Relaxed structures from a DFT study of Rh on Mo's site in MoS2 (P63/mmc)

They can include metastable forms and reference structures, such as a clean host or a free molecule. Learned potentials proposed many of the starting structures, and made any amorphous part.

A periodic cell (Mo37RhS76, atomic moments summing to 0.8 μB), relaxed in r2SCAN+rVV10:
114
Lattice="-11.1062 -8.2442 0 1.5866 -13.7404 0 -3.1732 -5.4962 12.4361" pbc="T T T"
S -7.921 -21.151 1.505
S -1.597 -15.594 1.537
S -9.511 -12.836 1.545
S -6.324 -12.833 1.547
S -11.12 -10.149 1.532
S -7.919 -10.114 1.524
S -6.363 -7.354 1.541
S -4.79 -4.597 1.55
S -6.39 -18.347 1.554
S -9.543 -18.206 1.553
S -4.761 -15.591 1.552
S -7.93 -15.546 1.554
S -3.143 -12.839 1.551
S 0.098 -12.841 1.615
S -4.752 -10.088 1.551
S -1.573 -10.087 1.571
S -3.196 -7.343 1.553
S -0.024 -7.291 1.555
S -1.618 -4.595 1.551
Mo -6.379 -20.202 3.085
Mo -7.963 -17.363 3.113
Mo -4.788 -17.426 3.105
Mo 0.019 -14.759 3.103
Mo -6.333 -14.655 3.107
Mo -3.167 -14.671 3.106
Mo -9.524 -14.64 3.111
Mo -11.113 -11.948 3.104
Mo -7.915 -11.921 3.103
Mo -4.739 -11.917 3.105
Mo -1.564 -11.94 3.114
Mo -9.534 -9.268 3.076
Mo -6.355 -9.181 3.098
Mo -3.176 -9.169 3.113
Mo -0.003 -9.092 3.131
Mo -4.787 -6.427 3.106
Mo -1.62 -6.409 3.111
Mo -3.204 -3.675 3.107
Rh -9.656 -19.827 3.192
S -8.051 -21.077 4.541
S -6.385 -18.359 4.65
S 0.057 -12.84 4.631
S -3.205 -18.337 4.662
S -9.536 -18.142 4.745
S -4.761 -15.591 4.66
S -1.595 -15.592 4.675
S -11.133 -15.516 4.678
S -7.923 -15.54 4.666
S -9.508 -12.828 4.667
S -6.327 -12.828 4.662
S -3.156 -12.842 4.664
S -11.106 -10.139 4.659
S -7.936 -10.097 4.664
S -4.763 -10.089 4.66
S -1.588 -10.089 4.667
S -6.383 -7.351 4.653
S -3.202 -7.34 4.668
S -1.617 -4.589 4.665
S -11.105 -22.899 7.769
S -6.347 -20.152 7.769
S -9.518 -20.149 7.77
S -11.107 -17.4 7.773
S -7.93 -17.401 7.773
S -4.759 -17.404 7.771
S -1.585 -17.404 7.771
S -12.693 -14.655 7.773
S -9.519 -14.655 7.774
S -6.345 -14.656 7.772
S -3.173 -14.656 7.77
S -11.106 -11.909 7.771
S -7.933 -11.908 7.771
S -4.76 -11.908 7.769
S -1.585 -11.908 7.768
S -9.52 -9.157 7.768
S -6.347 -9.158 7.768
S -3.172 -9.159 7.77
S -4.76 -6.411 7.771
Mo -9.519 -23.817 9.325
Mo -11.106 -21.067 9.325
Mo -7.933 -21.068 9.326
Mo -12.693 -18.321 9.325
Mo -9.519 -18.319 9.327
Mo -6.345 -18.321 9.327
Mo -3.172 -18.32 9.326
Mo -11.107 -15.571 9.329
Mo -7.932 -15.572 9.329
Mo -4.759 -15.573 9.327
Mo -1.586 -15.572 9.325
Mo -12.693 -12.824 9.328
Mo -9.52 -12.824 9.328
Mo -6.346 -12.824 9.326
Mo -3.173 -12.824 9.324
Mo -7.934 -10.075 9.325
Mo -4.761 -10.076 9.324
Mo -6.347 -7.328 9.326
Mo -3.174 -7.329 9.326
S -11.106 -22.898 10.881
S -7.933 -22.9 10.881
S -12.692 -20.152 10.88
S -9.519 -20.151 10.881
S -6.345 -20.152 10.882
S -11.106 -17.405 10.882
S -7.931 -17.404 10.883
S -4.757 -17.405 10.884
S -1.586 -17.401 10.882
S -12.694 -14.656 10.884
S -9.519 -14.655 10.885
S -6.344 -14.655 10.883
S -3.172 -14.654 10.881
S -11.106 -11.906 10.884
S -7.932 -11.906 10.882
S -4.759 -11.907 10.88
S -6.346 -9.16 10.88
S -3.174 -9.161 10.881
S -4.76 -6.41 10.883

A periodic cell (Mo37RhS76, atomic moments summing to 0.9 μB), relaxed in r2SCAN+rVV10 with forces of up to 0.12 eV/Å left:
114
Lattice="-11.1062 -8.2442 0 1.5866 -13.7404 0 -3.1732 -5.4962 12.4361" pbc="T T T"
S -9.524 -18.195 1.512
S -1.586 -15.577 1.538
S -9.505 -12.828 1.55
S -3.162 -12.84 1.542
S -11.109 -10.136 1.544
S -7.928 -10.088 1.534
S -6.354 -7.346 1.545
S -8.027 -21.058 1.631
S -6.357 -18.337 1.558
S -4.752 -15.583 1.556
S -7.921 -15.548 1.552
S -6.332 -12.825 1.551
S 0.102 -12.796 1.632
S -4.759 -10.084 1.556
S -1.58 -10.082 1.559
S -3.184 -7.338 1.551
S -0.009 -7.296 1.552
S -4.769 -4.59 1.554
S -1.606 -4.591 1.553
Mo -6.33 -20.178 3.109
Rh -9.5 -19.905 3.109
Mo -7.93 -17.365 3.108
Mo -4.767 -17.417 3.109
Mo 0.024 -14.75 3.109
Mo -6.332 -14.651 3.109
Mo -3.162 -14.661 3.109
Mo -9.514 -14.641 3.108
Mo -11.107 -11.94 3.109
Mo -7.915 -11.907 3.108
Mo -4.745 -11.919 3.109
Mo -1.609 -11.924 3.108
Mo -9.534 -9.266 3.108
Mo -6.354 -9.169 3.109
Mo -3.174 -9.165 3.109
Mo -0.009 -9.111 3.109
Mo -4.771 -6.424 3.109
Mo -1.605 -6.411 3.109
Mo -3.188 -3.663 3.109
S -8.027 -21.058 4.586
S -11.005 -21.041 4.586
S -6.357 -18.337 4.659
S -3.182 -18.33 4.664
S -9.524 -18.195 4.704
S -4.753 -15.583 4.662
S -1.586 -15.577 4.679
S -11.115 -15.54 4.665
S -7.921 -15.549 4.665
S -9.505 -12.828 4.667
S -6.333 -12.825 4.666
S -3.163 -12.84 4.676
S -11.109 -10.136 4.672
S -7.928 -10.088 4.683
S -4.759 -10.085 4.661
S -1.58 -10.082 4.658
S -6.354 -7.347 4.673
S -3.184 -7.339 4.666
S -1.605 -4.591 4.664
S -11.104 -22.898 7.769
S -6.347 -20.153 7.77
S -9.518 -20.149 7.773
S -11.105 -17.401 7.773
S -7.932 -17.402 7.772
S -4.759 -17.404 7.771
S -1.585 -17.403 7.769
S -12.693 -14.656 7.773
S -9.519 -14.655 7.774
S -6.346 -14.656 7.772
S -3.173 -14.656 7.77
S -11.105 -11.909 7.772
S -7.933 -11.908 7.773
S -4.76 -11.908 7.77
S -1.583 -11.908 7.769
S -9.519 -9.158 7.77
S -6.346 -9.159 7.771
S -3.172 -9.159 7.771
S -4.759 -6.412 7.772
Mo -9.519 -23.817 9.326
Mo -11.105 -21.068 9.327
Mo -7.933 -21.068 9.328
Mo -12.693 -18.321 9.326
Mo -9.519 -18.32 9.328
Mo -6.346 -18.321 9.327
Mo -3.172 -18.32 9.325
Mo -11.106 -15.572 9.33
Mo -7.932 -15.572 9.329
Mo -4.759 -15.573 9.327
Mo -1.586 -15.572 9.325
Mo -12.694 -12.824 9.327
Mo -9.52 -12.824 9.329
Mo -6.346 -12.824 9.327
Mo -3.173 -12.824 9.325
Mo -7.933 -10.076 9.326
Mo -4.76 -10.077 9.326
Mo -6.346 -7.328 9.327
Mo -3.173 -7.329 9.329
S -11.105 -22.899 10.881
S -7.933 -22.9 10.882
S -12.692 -20.152 10.881
S -9.519 -20.151 10.884
S -6.345 -20.152 10.882
S -11.107 -17.404 10.883
S -7.931 -17.404 10.883
S -4.757 -17.405 10.884
S -1.586 -17.401 10.88
S -12.693 -14.653 10.885
S -9.518 -14.655 10.885
S -6.345 -14.656 10.884
S -3.172 -14.655 10.881
S -11.108 -11.908 10.885
S -7.932 -11.907 10.883
S -4.758 -11.908 10.882
S -6.346 -9.16 10.882
S -3.173 -9.162 10.882
S -4.759 -6.41 10.884

A periodic cell (Mo17RhS36, atomic moments summing to 0.8 μB), relaxed in r2SCAN+rVV10:
54
Lattice="9.5196 0 0 4.7598 8.2442 0 0 0 12.4361" pbc="T T T"
S 4.717 0.926 1.54
S 3.21 3.724 1.545
S 7.919 6.435 1.544
S 11.058 6.428 1.537
S 7.816 0.888 1.562
S 1.585 0.98 1.567
S 6.36 3.682 1.569
S 9.544 3.674 1.579
S 4.75 6.479 1.567
Mo 6.28 1.812 3.125
Mo 3.209 1.913 3.099
Mo 4.771 4.627 3.113
Mo 7.946 4.61 3.111
Mo 11.165 4.63 3.102
Mo 9.478 7.341 3.111
Mo 12.61 7.339 3.122
Mo 6.352 7.376 3.105
Rh 9.198 1.72 3.182
S 1.533 1.005 4.597
S 9.537 3.641 4.609
S 4.691 0.924 4.687
S 7.78 0.86 4.727
S 3.201 3.718 4.666
S 6.359 3.691 4.663
S 7.911 6.435 4.674
S 11.051 6.413 4.688
S 4.76 6.475 4.659
S 3.172 1.831 7.78
S 6.345 1.831 7.782
S 9.519 1.829 7.779
S 4.763 4.58 7.78
S 7.936 4.578 7.779
S 11.107 4.576 7.78
S 6.348 7.328 7.779
S 9.519 7.326 7.781
S 12.693 7.324 7.781
Mo 1.59 0.918 9.335
Mo 4.762 0.917 9.335
Mo 7.937 0.917 9.334
Mo 3.179 3.666 9.334
Mo 6.353 3.666 9.334
Mo 9.524 3.664 9.334
Mo 4.766 6.415 9.335
Mo 7.937 6.413 9.335
Mo 11.11 6.412 9.335
S 3.173 1.83 10.889
S 6.346 1.829 10.889
S 9.519 1.829 10.888
S 4.764 4.579 10.888
S 7.936 4.577 10.889
S 11.108 4.576 10.889
S 6.348 7.327 10.889
S 9.521 7.325 10.888
S 12.693 7.325 10.888

A periodic cell (Mo37RhS76, atomic moments summing to 0.8 μB), relaxed in r2SCAN+rVV10 with forces of up to 0.21 eV/Å left:
114
Lattice="-11.1062 -8.2442 0 1.5866 -13.7404 0 -3.1732 -5.4962 12.4361" pbc="T T T"
S -6.312 -18.262 1.531
S -7.94 -15.528 1.531
S -4.783 -15.533 1.547
S -0.122 -12.853 1.548
S -7.946 -10.025 1.548
S -6.333 -7.296 1.529
S -3.167 -7.309 1.548
S 0.006 -7.312 1.548
S -4.754 -4.562 1.549
S -1.585 -4.558 1.55
S -7.924 -20.992 1.554
S -9.485 -18.321 1.569
S -1.63 -15.566 1.554
S -9.537 -12.786 1.55
S -6.376 -12.78 1.55
S -3.229 -12.802 1.553
S -1.579 -10.061 1.562
S -11.118 -10.019 1.559
S -4.768 -10.038 1.551
Mo -6.28 -20.059 3.087
Mo -4.746 -17.362 3.103
Mo -7.857 -17.344 3.093
Mo -9.524 -14.626 3.104
Mo -6.374 -14.612 3.107
Mo -3.212 -14.632 3.11
Mo -0.064 -14.641 3.115
Mo -11.118 -11.866 3.107
Mo -7.957 -11.86 3.106
Mo -4.794 -11.866 3.109
Mo -1.647 -11.916 3.12
Mo -9.518 -9.086 3.099
Mo -6.355 -9.115 3.103
Mo -3.173 -9.135 3.109
Mo 0.029 -9.139 3.104
Mo -4.754 -6.396 3.106
Mo -1.582 -6.393 3.107
Mo -3.176 -3.65 3.107
Rh -9.851 -20.265 3.184
S -7.984 -20.962 4.584
S -9.493 -18.354 4.605
S -6.318 -18.268 4.662
S -3.171 -18.304 4.66
S -11.1 -15.557 4.661
S -1.634 -15.575 4.667
S -7.943 -15.539 4.673
S -4.787 -15.539 4.665
S -0.164 -12.881 4.732
S -9.536 -12.789 4.66
S -6.38 -12.781 4.664
S -3.241 -12.804 4.673
S -1.579 -10.051 4.66
S -11.111 -10.023 4.656
S -7.95 -10.021 4.657
S -4.773 -10.035 4.664
S -6.347 -7.291 4.671
S -3.169 -7.306 4.666
S -1.585 -4.559 4.663
S -11.106 -22.902 7.773
S -9.521 -20.152 7.769
S -6.347 -20.153 7.766
S -11.104 -17.403 7.768
S -7.933 -17.403 7.768
S -4.758 -17.403 7.77
S -1.585 -17.403 7.77
S -12.691 -14.654 7.769
S -9.518 -14.654 7.769
S -6.345 -14.655 7.771
S -3.172 -14.656 7.772
S -11.104 -11.906 7.769
S -7.932 -11.907 7.77
S -4.759 -11.907 7.771
S -1.588 -11.907 7.773
S -9.518 -9.158 7.767
S -6.345 -9.159 7.767
S -3.171 -9.159 7.769
S -4.758 -6.411 7.768
Mo -9.518 -23.817 9.326
Mo -11.107 -21.07 9.328
Mo -7.933 -21.069 9.324
Mo -12.692 -18.32 9.326
Mo -9.52 -18.321 9.325
Mo -6.347 -18.322 9.323
Mo -3.173 -18.321 9.325
Mo -11.106 -15.572 9.325
Mo -7.933 -15.573 9.326
Mo -4.759 -15.573 9.328
Mo -1.587 -15.574 9.329
Mo -12.692 -12.824 9.326
Mo -9.519 -12.824 9.326
Mo -6.346 -12.825 9.327
Mo -3.174 -12.826 9.329
Mo -7.932 -10.075 9.324
Mo -4.759 -10.076 9.326
Mo -6.347 -7.329 9.323
Mo -3.172 -7.328 9.325
S -11.105 -22.901 10.885
S -7.93 -22.899 10.881
S -12.692 -20.151 10.883
S -9.518 -20.152 10.882
S -6.345 -20.152 10.88
S -11.105 -17.403 10.882
S -7.932 -17.404 10.881
S -4.76 -17.405 10.882
S -1.586 -17.405 10.883
S -12.691 -14.654 10.883
S -9.518 -14.655 10.882
S -6.345 -14.655 10.883
S -3.171 -14.657 10.887
S -11.105 -11.907 10.883
S -7.931 -11.906 10.882
S -4.759 -11.906 10.884
S -6.345 -9.159 10.881
S -3.171 -9.158 10.882
S -4.76 -6.412 10.881

A periodic cell (Mo17RhS36, charge +1), relaxed in HSE06:
54
Lattice="9.5196 0 0 4.7598 8.2442 0 0 0 12.4361" pbc="T T T"
S 9.531 3.811 1.54
S 7.939 6.448 1.549
S 4.768 0.93 1.576
S 3.159 3.638 1.579
S 6.391 3.64 1.58
S 4.769 6.324 1.553
S 11.118 6.453 1.556
S 1.483 0.919 1.652
S 8.067 0.923 1.652
Mo 3.165 1.807 3.109
Mo 6.372 1.808 3.108
Rh 9.535 2.103 3.108
Mo 4.77 4.525 3.108
Mo 7.965 4.646 3.108
Mo 11.096 4.633 3.108
Mo 6.308 7.211 3.108
Mo 12.745 7.224 3.107
Mo 9.523 7.356 3.108
S 1.484 0.918 4.566
S 4.769 0.929 4.641
S 8.067 0.922 4.564
S 3.159 3.639 4.638
S 6.392 3.64 4.636
S 9.532 3.812 4.675
S 4.768 6.324 4.662
S 7.94 6.447 4.668
S 11.12 6.453 4.659
S 3.185 1.833 7.793
S 6.361 1.833 7.793
S 9.533 1.837 7.795
S 4.773 4.579 7.795
S 7.945 4.584 7.794
S 11.12 4.585 7.794
S 6.359 7.333 7.794
S 9.533 7.333 7.794
S 12.708 7.332 7.794
Mo 1.603 0.924 9.327
Mo 4.777 0.923 9.326
Mo 7.952 0.923 9.327
Mo 3.19 3.669 9.327
Mo 6.364 3.668 9.327
Mo 9.537 3.673 9.326
Mo 4.778 6.417 9.327
Mo 7.95 6.421 9.327
Mo 11.124 6.421 9.326
S 3.185 1.834 10.861
S 6.361 1.833 10.861
S 9.533 1.838 10.858
S 4.773 4.579 10.859
S 7.945 4.585 10.858
S 11.12 4.585 10.859
S 6.359 7.332 10.86
S 9.534 7.333 10.859
S 12.708 7.331 10.86

A periodic cell (Mo17RhS36, net moment 1 μB), relaxed in HSE06:
54
Lattice="9.5196 0 0 4.7598 8.2442 0 0 0 12.4361" pbc="T T T"
S 1.755 0.77 1.442
S 7.869 0.887 1.51
S 4.776 0.892 1.568
S 3.1 3.653 1.617
S 6.344 3.677 1.617
S 7.986 6.335 1.578
S 4.75 6.368 1.559
S 11.085 6.361 1.598
S 9.481 3.56 1.76
Rh 9.642 1.433 2.864
Mo 3.16 1.77 3.094
Mo 6.308 1.841 3.106
Mo 4.724 4.56 3.124
Mo 6.398 7.278 3.058
Mo 9.527 7.313 3.125
Mo 12.675 7.332 3.076
Mo 7.899 4.61 3.217
Mo 11.043 4.587 3.203
S 7.997 1.004 4.532
S 1.6 0.868 4.565
S 4.759 0.902 4.644
S 4.757 6.427 4.612
S 3.132 3.626 4.665
S 6.299 3.65 4.684
S 7.925 6.462 4.684
S 11.138 6.465 4.66
S 9.485 3.925 4.858
S 3.17 1.824 7.79
S 6.345 1.825 7.79
S 9.518 1.825 7.791
S 4.755 4.575 7.79
S 7.926 4.574 7.791
S 11.105 4.575 7.79
S 6.342 7.323 7.792
S 9.518 7.322 7.79
S 12.691 7.324 7.79
Mo 1.587 0.913 9.327
Mo 4.761 0.912 9.324
Mo 7.935 0.914 9.326
Mo 3.173 3.661 9.324
Mo 6.346 3.661 9.325
Mo 9.52 3.662 9.321
Mo 4.759 6.408 9.324
Mo 7.934 6.407 9.323
Mo 11.107 6.408 9.324
S 3.173 1.827 10.857
S 6.343 1.826 10.858
S 9.518 1.827 10.86
S 4.755 4.573 10.859
S 7.932 4.571 10.858
S 11.101 4.573 10.859
S 6.344 7.317 10.856
S 9.517 7.32 10.858
S 12.689 7.321 10.858

A periodic cell (Mo17RhS36, charge -1), relaxed in HSE06:
54
Lattice="9.5196 0 0 4.7598 8.2442 0 0 0 12.4361" pbc="T T T"
S 1.811 0.742 1.414
S 7.893 0.934 1.54
S 4.801 0.892 1.563
S 3.076 3.649 1.618
S 6.298 3.702 1.61
S 8.004 6.308 1.584
S 4.741 6.39 1.573
S 11.099 6.365 1.604
S 9.458 3.516 1.797
Rh 9.718 1.361 2.882
Mo 3.168 1.751 3.085
Mo 6.285 1.896 3.111
Mo 4.695 4.572 3.126
Mo 6.434 7.275 3.056
Mo 9.542 7.304 3.126
Mo 12.67 7.358 3.088
Mo 7.842 4.585 3.219
Mo 11.02 4.584 3.201
S 8.039 1.072 4.507
S 1.644 0.832 4.581
S 4.77 0.901 4.648
S 4.758 6.447 4.606
S 3.107 3.616 4.655
S 6.247 3.675 4.694
S 7.936 6.443 4.682
S 11.141 6.462 4.664
S 9.459 3.882 4.847
S 3.169 1.826 7.788
S 6.344 1.827 7.787
S 9.518 1.826 7.787
S 4.752 4.578 7.787
S 7.926 4.574 7.787
S 11.102 4.576 7.785
S 6.341 7.323 7.789
S 9.518 7.323 7.787
S 12.689 7.327 7.787
Mo 1.587 0.913 9.325
Mo 4.761 0.914 9.323
Mo 7.934 0.916 9.324
Mo 3.17 3.663 9.322
Mo 6.344 3.663 9.323
Mo 9.519 3.663 9.319
Mo 4.757 6.41 9.322
Mo 7.933 6.407 9.321
Mo 11.106 6.409 9.322
S 3.173 1.829 10.855
S 6.343 1.829 10.857
S 9.517 1.828 10.859
S 4.752 4.575 10.858
S 7.931 4.572 10.857
S 11.099 4.574 10.858
S 6.343 7.317 10.854
S 9.516 7.32 10.856
S 12.687 7.323 10.858

A periodic cell (Mo17RhS36, charge -2, net moment 1 μB), relaxed in HSE06:
54
Lattice="9.5196 0 0 4.7598 8.2442 0 0 0 12.4361" pbc="T T T"
S 1.788 0.77 1.436
S 4.783 0.876 1.542
S 7.831 0.894 1.51
S 3.113 3.656 1.617
S 6.33 3.702 1.613
S 8.001 6.311 1.586
S 4.753 6.398 1.574
S 11.082 6.352 1.588
S 9.49 3.474 1.823
Rh 9.619 1.275 2.874
Mo 3.215 1.782 3.085
Mo 6.256 1.871 3.098
Mo 4.723 4.584 3.123
Mo 6.435 7.284 3.062
Mo 9.536 7.302 3.126
Mo 12.642 7.334 3.08
Mo 7.877 4.586 3.218
Mo 11.067 4.604 3.204
S 7.986 1.03 4.509
S 1.636 0.878 4.567
S 4.761 6.453 4.606
S 4.765 0.89 4.662
S 3.15 3.62 4.652
S 6.277 3.669 4.68
S 7.938 6.444 4.681
S 11.132 6.46 4.68
S 9.485 3.84 4.842
S 3.174 1.823 7.784
S 6.348 1.824 7.784
S 9.521 1.822 7.782
S 4.758 4.575 7.781
S 7.933 4.57 7.779
S 11.106 4.571 7.778
S 6.345 7.32 7.785
S 9.521 7.32 7.782
S 12.694 7.323 7.783
Mo 1.591 0.91 9.322
Mo 4.764 0.91 9.32
Mo 7.938 0.912 9.322
Mo 3.174 3.66 9.319
Mo 6.349 3.66 9.32
Mo 9.523 3.659 9.315
Mo 4.762 6.407 9.32
Mo 7.936 6.403 9.317
Mo 11.11 6.404 9.318
S 3.176 1.826 10.854
S 6.347 1.826 10.855
S 9.521 1.825 10.858
S 4.758 4.572 10.856
S 7.936 4.568 10.855
S 11.103 4.57 10.856
S 6.348 7.315 10.854
S 9.52 7.316 10.853
S 12.691 7.319 10.856

A periodic cell (Mo17RhS36, charge -3), relaxed in HSE06:
54
Lattice="9.5196 0 0 4.7598 8.2442 0 0 0 12.4361" pbc="T T T"
S 4.767 0.883 1.521
S 1.694 0.887 1.574
S 7.841 0.918 1.579
S 3.167 3.668 1.586
S 6.329 3.682 1.579
S 9.499 3.67 1.575
S 4.76 6.443 1.591
S 7.96 6.392 1.556
S 11.085 6.379 1.569
Rh 9.523 1.18 3.106
Mo 3.271 1.83 3.109
Mo 6.236 1.851 3.109
Mo 4.749 4.599 3.107
Mo 7.901 4.595 3.109
Mo 11.104 4.577 3.113
Mo 6.444 7.316 3.108
Mo 9.517 7.308 3.11
Mo 12.605 7.322 3.108
S 1.69 0.887 4.644
S 7.844 0.922 4.631
S 3.171 3.669 4.635
S 6.329 3.683 4.636
S 9.499 3.673 4.649
S 4.76 6.442 4.627
S 4.764 0.879 4.698
S 7.959 6.391 4.662
S 11.087 6.381 4.65
S 3.174 1.832 7.791
S 6.347 1.833 7.792
S 9.519 1.83 7.786
S 4.759 4.583 7.786
S 7.935 4.578 7.785
S 11.103 4.576 7.785
S 6.345 7.325 7.79
S 9.522 7.327 7.79
S 12.692 7.327 7.789
Mo 1.588 0.915 9.326
Mo 4.763 0.92 9.33
Mo 7.937 0.917 9.328
Mo 3.173 3.667 9.327
Mo 6.35 3.668 9.326
Mo 9.522 3.667 9.327
Mo 4.762 6.414 9.328
Mo 7.934 6.411 9.326
Mo 11.109 6.407 9.328
S 3.172 1.832 10.865
S 6.349 1.833 10.866
S 9.52 1.828 10.867
S 4.759 4.58 10.866
S 7.934 4.578 10.868
S 11.101 4.575 10.871
S 6.347 7.326 10.864
S 9.52 7.323 10.864
S 12.692 7.326 10.866

A periodic cell (Mo17RhS36, charge -1, net moment 2 μB), relaxed in HSE06:
54
Lattice="9.5196 0 0 4.7598 8.2442 0 0 0 12.4361" pbc="T T T"
S 1.727 0.815 1.476
S 7.797 0.842 1.473
S 4.759 0.882 1.554
S 3.134 3.669 1.619
S 6.371 3.68 1.62
S 7.978 6.342 1.586
S 11.062 6.345 1.589
S 4.763 6.385 1.566
S 9.506 3.527 1.788
Rh 9.522 1.355 2.86
Mo 3.21 1.81 3.095
Mo 6.293 1.821 3.093
Mo 4.75 4.577 3.124
Mo 6.4 7.3 3.069
Mo 9.518 7.311 3.128
Mo 12.644 7.311 3.071
Mo 7.925 4.609 3.217
Mo 11.088 4.604 3.211
S 7.949 0.961 4.537
S 1.587 0.929 4.551
S 4.759 6.442 4.611
S 4.759 0.897 4.656
S 3.175 3.639 4.666
S 6.325 3.644 4.671
S 7.923 6.465 4.686
S 11.124 6.465 4.675
S 9.507 3.885 4.851
S 3.172 1.826 7.789
S 6.347 1.826 7.789
S 9.519 1.826 7.789
S 4.759 4.578 7.788
S 7.93 4.575 7.787
S 11.106 4.575 7.786
S 6.344 7.325 7.79
S 9.52 7.324 7.788
S 12.693 7.325 7.789
Mo 1.589 0.914 9.326
Mo 4.763 0.914 9.323
Mo 7.937 0.915 9.326
Mo 3.176 3.663 9.323
Mo 6.349 3.663 9.324
Mo 9.522 3.663 9.32
Mo 4.763 6.41 9.324
Mo 7.936 6.408 9.322
Mo 11.109 6.409 9.322
S 3.175 1.829 10.857
S 6.345 1.829 10.858
S 9.52 1.829 10.861
S 4.759 4.575 10.859
S 7.935 4.573 10.858
S 11.103 4.573 10.858
S 6.347 7.319 10.858
S 9.519 7.32 10.857
S 12.691 7.321 10.858

A periodic cell (Mo17RhS36, charge +1, net moment 2 μB), relaxed in HSE06 with forces of up to 0.15 eV/Å left:
54
Lattice="9.5196 0 0 4.7598 8.2442 0 0 0 12.4361" pbc="T T T"
S 7.941 6.419 1.546
S 1.601 0.881 1.58
S 4.769 0.913 1.564
S 8.013 0.964 1.635
S 3.149 3.655 1.571
S 6.324 3.671 1.563
S 9.494 3.688 1.585
S 4.754 6.395 1.562
S 11.103 6.425 1.557
Mo 3.176 1.809 3.105
Mo 6.318 1.859 3.106
Rh 9.646 1.897 3.103
Mo 4.739 4.57 3.104
Mo 7.882 4.622 3.104
Mo 11.086 4.602 3.103
Mo 6.356 7.266 3.103
Mo 9.52 7.328 3.104
Mo 12.696 7.287 3.102
S 1.599 0.881 4.629
S 4.768 0.912 4.646
S 8.016 0.963 4.572
S 3.148 3.656 4.637
S 6.326 3.672 4.646
S 9.495 3.687 4.62
S 4.754 6.395 4.644
S 11.104 6.424 4.65
S 7.941 6.419 4.662
S 3.172 1.83 7.792
S 6.345 1.83 7.792
S 9.519 1.831 7.794
S 4.757 4.579 7.794
S 7.932 4.579 7.792
S 11.104 4.58 7.791
S 6.345 7.327 7.793
S 9.518 7.329 7.793
S 12.691 7.329 7.791
Mo 1.589 0.919 9.326
Mo 4.762 0.919 9.326
Mo 7.935 0.92 9.325
Mo 3.174 3.667 9.325
Mo 6.348 3.667 9.325
Mo 9.522 3.667 9.325
Mo 4.761 6.416 9.326
Mo 7.936 6.415 9.325
Mo 11.108 6.416 9.325
S 3.172 1.831 10.86
S 6.346 1.831 10.86
S 9.518 1.832 10.857
S 4.757 4.579 10.857
S 7.932 4.58 10.858
S 11.103 4.58 10.859
S 6.345 7.328 10.859
S 9.519 7.328 10.858
S 12.69 7.329 10.859

A periodic cell (Mo17RhS36, net moment 3 μB), relaxed in HSE06 with forces of up to 0.21 eV/Å left:
54
Lattice="9.5196 0 0 4.7598 8.2442 0 0 0 12.4361" pbc="T T T"
S 1.659 0.873 1.559
S 4.759 0.885 1.562
S 7.865 0.889 1.558
S 3.165 3.662 1.591
S 6.341 3.667 1.59
S 4.763 6.42 1.58
S 7.953 6.386 1.563
S 11.086 6.382 1.572
S 9.506 3.592 1.655
Rh 9.515 1.518 3.041
Mo 3.212 1.82 3.108
Mo 6.296 1.827 3.108
Mo 4.75 4.588 3.115
Mo 7.908 4.6 3.137
Mo 11.107 4.589 3.135
Mo 6.391 7.314 3.101
Mo 9.516 7.304 3.116
Mo 12.653 7.319 3.102
S 1.634 0.898 4.628
S 7.898 0.918 4.618
S 3.175 3.655 4.648
S 4.761 6.434 4.632
S 4.76 0.888 4.659
S 6.329 3.659 4.65
S 9.505 3.683 4.669
S 7.94 6.416 4.673
S 11.102 6.411 4.661
S 3.172 1.824 7.79
S 6.346 1.824 7.79
S 9.519 1.823 7.79
S 4.759 4.573 7.79
S 7.933 4.571 7.789
S 11.105 4.572 7.789
S 6.346 7.32 7.791
S 9.52 7.32 7.79
S 12.692 7.321 7.79
Mo 1.589 0.911 9.325
Mo 4.763 0.911 9.324
Mo 7.937 0.911 9.325
Mo 3.176 3.66 9.323
Mo 6.35 3.66 9.324
Mo 9.523 3.658 9.323
Mo 4.763 6.408 9.324
Mo 7.936 6.406 9.323
Mo 11.109 6.406 9.324
S 3.174 1.825 10.858
S 6.346 1.825 10.858
S 9.519 1.824 10.859
S 4.759 4.572 10.858
S 7.934 4.571 10.858
S 11.105 4.571 10.858
S 6.347 7.319 10.858
S 9.52 7.319 10.857
S 12.692 7.319 10.858

A periodic cell (Mo17RhS36, charge +1), relaxed in DD-RSH-CAM:
54
Lattice="9.5196 0 0 4.7598 8.2442 0 0 0 12.4361" pbc="T T T"
S 9.531 3.812 1.543
S 7.94 6.448 1.548
S 4.768 0.929 1.577
S 3.16 3.639 1.578
S 6.391 3.64 1.58
S 4.769 6.325 1.553
S 11.118 6.453 1.556
S 1.485 0.918 1.652
S 8.066 0.923 1.653
Mo 3.165 1.808 3.109
Mo 6.371 1.81 3.108
Rh 9.536 2.099 3.107
Mo 4.77 4.526 3.108
Mo 7.963 4.647 3.108
Mo 11.097 4.632 3.107
Mo 6.309 7.211 3.108
Mo 12.744 7.225 3.107
Mo 9.522 7.355 3.108
S 1.486 0.917 4.566
S 4.769 0.928 4.64
S 8.066 0.922 4.564
S 3.16 3.639 4.639
S 6.392 3.64 4.637
S 9.532 3.812 4.673
S 4.768 6.325 4.662
S 7.94 6.447 4.668
S 11.12 6.453 4.659
S 3.185 1.833 7.793
S 6.361 1.832 7.793
S 9.533 1.837 7.795
S 4.773 4.579 7.795
S 7.945 4.584 7.795
S 11.12 4.585 7.794
S 6.359 7.333 7.794
S 9.533 7.333 7.795
S 12.708 7.332 7.794
Mo 1.603 0.924 9.327
Mo 4.777 0.923 9.326
Mo 7.952 0.923 9.327
Mo 3.19 3.669 9.327
Mo 6.364 3.669 9.327
Mo 9.537 3.673 9.326
Mo 4.778 6.418 9.327
Mo 7.95 6.421 9.326
Mo 11.124 6.421 9.326
S 3.185 1.834 10.86
S 6.361 1.833 10.86
S 9.532 1.838 10.858
S 4.773 4.579 10.858
S 7.945 4.585 10.858
S 11.12 4.585 10.858
S 6.359 7.332 10.86
S 9.534 7.333 10.859
S 12.708 7.331 10.859
